Task: estimate the SevenNet-l3i5 (machine-learned potential) result for a neutral Si interstitial in CaPt4Si2 in P42/mnm (28-atom cell, from the pure elements).
Answer: formation enthalpy 1.43 eV

Task: estimate the r2SCAN meta-GGA result for a N dopant on a C site ($\mathrm{N_{C}}$) (next to 3 Hf and 3 W) in trigonal HfWNbC$_{3}$ in No. 156 (3.7% N doping).
Answer: a-axis lattice constant 3.178 Å, lattice constant c 7.739 Å, mean dopant–neighbour distance over the 6 closest atoms 2.326 Å and change in cell volume per atom 0.066 %

Task: estimate the HSE06 hybrid DFT result for a neutral Mg antisite on the Au site ($\mathrm{Mg_{Au}}$) in cubic MgScAu$_{2}$ in No. 225 (64-atom simulation cell).
Answer: near-Fermi-level density of states (DOS, window half-width ≈ 0.4 eV) 0.435 states/eV per atom

Task: estimate the PBEsol+DMFT result for tetragonal Mn$_{2}$FeGeN in No. 140.
Answer: quasiparticle mass renormalization 2.318

Task: estimate the HSEsol result for an Ag dopant on a Pd site ($\mathrm{Ag_{Pd}}$) (site 2 of 2) in hexagonal Co$_{3}$Pd$_{4}$Ni in No. 187 (25% Ag doping).
Answer: near-Fermi-level density of states (DOS, window half-width ≈ 0.4 eV) 0.370 states/eV per atom, spin polarization near the Fermi level -35.34 %, net spin magnetisation per cell 7.883 μ_B and maximum spin magnetic moment on a single atom 2.252 μ_B

Q: What does BEEF-vdW give for orthorhombic ScPd$_{2}$Cu in No. 69?
A: The near-Fermi-level density of states (DOS, window half-width ≈ 0.4 eV) is 0.340 states/eV per atom.

Q: What does TASK give for a Pb dopant on an Ag site ($\mathrm{Pb_{Ag}}$) in hexagonal Ba$_{2}$SrAg$_{6}$ in No. 191 (5.56% Pb doping)?
A: The near-Fermi-level density of states (DOS, window half-width ≈ 0.4 eV) is 0.368 states/eV per atom.

Task: estimate the N12 result for CeRu₄Sn₆ in I4̄2m, No. 121.
Answer: V/N 20.7 Å^3/atom

Task: estimate the HSE06 hybrid DFT result for triclinic In$_{7}$GaAsSb$_{7}$ in No. 1.
Answer: calculated E$_{gap}$ (HOMO-LUMO) 0.043 eV

Q: What does r2SCAN meta-GGA give for Zn substituting for Co in CoAsO4 in Pnc2 (1 in 4)?
A: The net spin magnetisation per cell is 1 μ_B and the maximum spin magnetic moment on a single atom is 0.274 μ_B.

Q: What does HSE06 hybrid DFT give for a neutral F vacancy defect ($\mathrm{Vac_{F}}$) in trigonal NaSrGaF$_{6}$ in No. 149 (27-atom simulation cell)?
A: The calculated max. energy gap near E$_{F}$ is 5.041 eV, the calculated E$_{gap}$ (HOMO-LUMO) is 1.688 eV, the net spin magnetisation per cell is 1 μ_B and the maximum spin magnetic moment on a single atom is 0.149 μ_B.

Q: What does HISS give for a neutral Co vacancy defect ($\mathrm{Vac_{Co}}$) in a sheet of CoAlCl$_{6}$ (32-atom simulation cell)?
A: The calculated max. energy gap near E$_{F}$ is 2.966 eV, the calculated E$_{gap}$ (HOMO-LUMO) is 0.345 eV, the net spin magnetisation per cell is 3 μ_B and the maximum spin magnetic moment on a single atom is 0.368 μ_B.

Task: estimate the N12 result for a neutral Ir vacancy defect ($\mathrm{Vac_{Ir}}$) in cubic ZrIr$_{2}$Zn in No. 225 (32-atom simulation cell).
Answer: near-Fermi-level density of states (DOS, window half-width ≈ 0.4 eV) 0.292 states/eV per atom

Q: What does BEEF-vdW give for a Ru dopant on a Zn site ($\mathrm{Ru_{Zn}}$) in wurtzite-derived zinc silicon nitride (12.5% Ru doping)?
A: The net spin magnetisation per cell is 2 μ_B and the maximum spin magnetic moment on a single atom is 1.369 μ_B.

Q: What does OFR2 give for L12 NbRh$_{3}$?
A: The near-Fermi-level density of states (DOS, window half-width ≈ 0.4 eV) is 0.616 states/eV per atom.

Q: What does DFT (PBEsol) give for the (11$\bar{2}$0) surface of trigonal La$_{2}$Pt$_{2}$SbP in No. 156 (film thickness 8.8 Å)?
A: The surface energy per unit area is 1.11 J/m^2.

As measured, AgInS2 (Pna21) has a volume of 24.22 Å³/atom (diffraction).
Q: What does MACE-MPA-0 (machine-learned potential) give for orthorhombic silver indium disulfide?
A: The V/N is 25.5 Å^3/atom.

Task: estimate the HSE06 hybrid DFT result for Ru substituting for Ag in AgBC4N4 in P-43m (1 in 4).
Answer: calculated max. energy gap near E$_{F}$ 3.040 eV, calculated E$_{gap}$ (HOMO-LUMO) 3.040 eV, net spin magnetisation per cell 3 μ_B and maximum spin magnetic moment on a single atom 2.010 μ_B

Q: What does r2SCAN meta-GGA give for a neutral In vacancy defect ($\mathrm{Vac_{In}}$) in rhombohedral Ti$_{2}$InS in No. 160 (28-atom simulation cell)?
A: The near-Fermi-level density of states (DOS, window half-width ≈ 0.4 eV) is 0.797 states/eV per atom.

Task: estimate the r²SCAN+rVV10 result for a Fe dopant on a Ta site ($\mathrm{Fe_{Ta}}$) (12-fold site) in tetragonal Ta$_{3}$B$_{2}$ in No. 127 (site fraction 1/18).
Answer: near-Fermi-level density of states (DOS, window half-width ≈ 0.4 eV) 0.279 states/eV per atom, spin polarization near the Fermi level 5.31 %, net spin magnetisation per cell 2.269 μ_B and maximum spin magnetic moment on a single atom 2.408 μ_B

Task: estimate the DFT (PBEsol) result for orthorhombic VFePt$_{2}$ in No. 59 (remark: doubtful; without LO-TO splitting).
Answer: highest optical phonon frequency at Γ 266 1/cm

Task: estimate the BEEF-vdW result for monoclinic Sn$_{5}$S$_{6}$ in No. 12.
Answer: conduction-band effective mass 0.70 m₀

Q: What does PBEsol+U give for an Al dopant on a vanadium site ($\mathrm{Al_{V}}$) in palmierite-type strontium orthovanadate (25% Al doping) (remark: doubtful: the cell's symmetry or starting geometry may have kept it from a lower structure)?
A: The maximum spin magnetic moment on a single atom is 0.402 μ_B.

Task: estimate the SevenNet-0 (machine-learned potential) result for neutral interstitial O ($\mathrm{O_{i}}$) in rhombohedral KB$_{2}$SbO$_{6}$ in No. 148 (supercell size: 40 atoms, reference: pure elements).
Answer: formation enthalpy 1.78 eV

Task: estimate the HSE06 hybrid DFT result for a neutral Sc vacancy in Sc2IrCu in Fm-3m (32-atom cell, from the pure elements) (remark: doubtful: it includes the strain energy of another functional's geometry).
Answer: formation enthalpy 3.35 eV

Q: What does r²SCAN+rVV10 give for a Pb dopant on a Sn site ($\mathrm{Pb_{Sn}}$) in monoclinic Cu$_{2}$CdSnS$_{2}$Se$_{2}$ in No. 5 (site fraction 1/4)?
A: The energy of substitution is 0.73 eV.

Q: What does HSE03 give for a neutral Au vacancy defect ($\mathrm{Vac_{Au}}$) in orthorhombic Mg$_{3}$Au$_{2}$Zn$_{2}$ in No. 65 (28-atom simulation cell)?
A: The near-Fermi-level density of states (DOS, window half-width ≈ 0.4 eV) is 0.258 states/eV per atom.

Task: estimate the AM05 result for P substituting for As in K2NaInAs2 in C2/c (1 in 8) (remark: doubtful: it includes the strain energy of another functional's geometry).
Answer: energy of substitution 0.19 eV

Q: What does AM05 give for the (101) surface of tetragonal Sc$_{2}$Cu$_{2}$In in No. 127 (film thickness 12.3 Å)?
A: The calculated band gap is 0.00 eV.

Q: What does BEEF-vdW give for the (010) surface of monoclinic CaZr$_{5}$N$_{6}$ in No. 12 (film thickness 14.6 Å)?
A: The work function φ is 3.09 eV.

Task: estimate the HISS result for the (100) surface of orthorhombic MgZn$_{2}$S$_{2}$Te in No. 44 (film thickness 4.0 Å).
Answer: electron affinity χ 2.81 eV

Q: What does HSE06 hybrid DFT give for a Zr dopant on a Nb site ($\mathrm{Zr_{Nb}}$) (site 1 of 2) in orthorhombic NbIr in No. 51 (site fraction 1/12)?
A: The energy of substitution is -0.18 eV.